First-principles data

cubic magnesium silicide
functional: PBE
atomic volume: 21.5 Å^3/atom
measured: volume = 21.34 Å³/atom (diffraction)

B2 AuZn in Pm-3m, +0.5% uniaxial strain along [111]
functional: PBE+D3
atomic volume: 15.9 Å^3/atom
measured: unstrained AuZn (Pm-3m): volume = 16.23 Å³/atom (diffraction)

TiHfCN in P4/mmm
functional: LDA
atomic volume: 10.5 Å^3/atom

chalcopyrite copper gallium telluride in I-42d
functional: PET-OMAD-S (machine-learned potential)
atomic volume: 26.9 Å^3/atom

ordered Mg0.5Cd0.5Se in R-3m
functional: revPBE
atomic volume: 23.2 Å^3/atom

In2NAs in P-4m2
functional: TPSS
atomic volume: 21.8 Å^3/atom

TiW2CN2 in P-6m2
functional: PBE
atomic volume: 10.2 Å^3/atom

Cd2HgSeTe2 in I-4m2
functional: PET-OMat-S (machine-learned potential)
atomic volume: 34.3 Å^3/atom